crystal, symmetry, case, experiment, functional, remark, result
Cu2InO2ScTe2, P4mm, external pressure of 15 GPa, -, HSE, -, softest optical mode frequency at q = 0 (negative if unstable) 80.69 1/cm
As2Os3, P-3m1, [0001]–[11-20] shear strain: +1.5%, -, r²SCAN, -, softest optical mode frequency at q = 0 (negative if unstable) 78.80 1/cm
GePtW, P4/nmm, -, -, GGA-PBEsol, -, softest optical mode frequency at q = 0 (negative if unstable) 28.72 1/cm
Sc2HfIr2, P-3m1, +0.75% uniaxial strain along [11-20], -, r²SCAN, -, softest optical mode frequency at q = 0 (negative if unstable) 120.3 1/cm
Cu3VSe3Te, R3m, -, -, PET-OMAD-S (machine-learned potential), -, softest optical mode frequency at q = 0 (negative if unstable) 68.53 1/cm
Ga5InSb6, P3m1, ε_biax = -3% in the (10-10) plane, -, r²SCAN, "doubtful: differences from other cells or methods may come from unequal k-meshes, smearings or other settings", softest optical mode frequency at q = 0 (negative if unstable) 24.99 1/cm
C2Ta2Zr, Immm, -, -, GGA-PBEsol, -, softest optical mode frequency at q = 0 (negative if unstable) 156.7 1/cm
BaSrGa4O8, P-31m, -, -, MACE-MPA-0 (machine-learned potential), -, softest optical mode frequency at q = 0 (negative if unstable) -62.64 1/cm
AgSi3Sr, I4mm, ε_biax = +1.2% in the (110) plane, -, r²SCAN, -, softest optical mode frequency at q = 0 (negative if unstable) 94.55 1/cm
CaCo2SbSi, I4mm, ε_biax = +2.4% in the (001) plane, -, r²SCAN, -, softest optical mode frequency at q = 0 (negative if unstable) 143.4 1/cm
KYLuF7, Amm2, -, -, r²SCAN, -, softest optical mode frequency at q = 0 (negative if unstable) 32.91 1/cm; one-third of the trace of the high-frequency dielectric tensor 2.089; static refractive index n(0) averaged over directions 1.445
GaIn4N5, Imm2, -, -, GGA-PBEsol, -, softest optical mode frequency at q = 0 (negative if unstable) 75.88 1/cm
Ta4Ti3, P6/mmm, -, -, SevenNet-l3i5 (machine-learned potential), -, softest optical mode frequency at q = 0 (negative if unstable) 61.18 1/cm
AgHg2GaTe4, I-42m, "+2.4% biaxial strain in the (001) plane, other dimensions held", -, BEEF-vdW, -, softest optical mode frequency at q = 0 (negative if unstable) 20.82 1/cm
FeGeN2, P63/mmc, -, -, r²SCAN, -, softest optical mode frequency at q = 0 (negative if unstable) 73.63 1/cm
4H-SnS2, P63mc, -, "SnS2 (P-3m1): thermal conductivity 3.45 W/(m K) (nanostructure, 16 nm, in the basal plane, 295 K, microfabricated thermoelectric measurement platform)", r2SCAN+D3(BJ), -, softest optical mode frequency at q = 0 (negative if unstable) 26.38 1/cm; average lattice thermal conductivity at 300 K 10.89 W/(m·K); lattice contribution to the thermal conductivity normal to the c axis at 300 K 15.35 W/(m·K); c-axis lattice thermal conductivity at 300 K 1.966 W/(m·K); average κ_L at 300 K (isotopically pure) 11.13 W/(m·K)
ScCu2Ga, P4/mmm, -, -, PET-OMAD-S (machine-learned potential), -, softest optical mode frequency at q = 0 (negative if unstable) 119.9 1/cm
α-V2O5, Pmmn, +0.75% shear strain between [010] and [100], "unstrained V2O5 (Pmmn): electronic permittivity 4, refractive index 2.42", GGA-PBEsol, -, softest optical mode frequency at q = 0 (negative if unstable) 63.09 1/cm; one-third of the trace of the high-frequency dielectric tensor 5.457; static refractive index n(0) averaged over directions 2.336
MgGeP2O8, C2/m, "+2% uniaxial strain along [001], other dimensions held", -, r²SCAN, -, softest optical mode frequency at q = 0 (negative if unstable) 138.3 1/cm; one-third of the trace of the high-frequency dielectric tensor 2.887; static refractive index n(0) averaged over directions 1.699
SSnTe, C2/m, "biaxially strained by +1.6% in the (100) plane, cell otherwise fixed", -, r2SCAN+rVV10, -, softest optical mode frequency at q = 0 (negative if unstable) 59.84 1/cm
F4La2S2Sr, I4/mmm, -, -, PET-MAD-S 1.6 (machine-learned potential), -, softest optical mode frequency at q = 0 (negative if unstable) 68.26 1/cm
HfCuGaAl, Pmmm, -, -, r²SCAN, -, softest optical mode frequency at q = 0 (negative if unstable) 102.2 1/cm; electron-phonon coupling constant λ 0.279; conduction-electron mean free path at 300 K 12.37 nm
PbS3TeZn3, P3m1, lattice parameters set to HgZn3S3Te values, -, PET-MAD-S 1.6 (machine-learned potential), -, softest optical mode frequency at q = 0 (negative if unstable) -36.04 1/cm
Ag2Cu2Se4Ti, I-42m, -, -, PBE0, -, softest optical mode frequency at q = 0 (negative if unstable) 44.41 1/cm
La3RuZn2, P4/mmm, ε_biax = -1.6% in the (001) plane, -, GGA-PBEsol, -, softest optical mode frequency at q = 0 (negative if unstable) 44.10 1/cm
CuCrSe2, R3m, at 10 GPa, -, MACE-MPA-0 (machine-learned potential), -, softest optical mode frequency at q = 0 (negative if unstable) 89.74 1/cm
PtSe6SnV, Cm, -, -, rVV10, -, softest optical mode frequency at q = 0 (negative if unstable) 52.72 1/cm
AgAuTi4, Cmmm, -, -, SevenNet-0 (machine-learned potential), -, softest optical mode frequency at q = 0 (negative if unstable) 80.36 1/cm
ordered Sn0.5Ge0.5O2, Pmmm, "under uniaxial strain of +4.5% in the [100] direction, other dimensions fixed", -, GGA-PBEsol, -, softest optical mode frequency at q = 0 (negative if unstable) 89.87 1/cm
ordered AlTe0.5S0.5, R3m, -, -, PET-OMat-S (machine-learned potential), doubtful: it relaxed to a cell whose proportions differ from the given one's by over 8%, softest optical mode frequency at q = 0 (negative if unstable) 71.53 1/cm
RbLiAg2Te2, P-3m1, -, -, GGA-PBEsol, -, softest optical mode frequency at q = 0 (negative if unstable) 19.31 1/cm
In2GaAlSb4, Pm, -, -, PET-MAD-S 1.6 (machine-learned potential), -, softest optical mode frequency at q = 0 (negative if unstable) 33.13 1/cm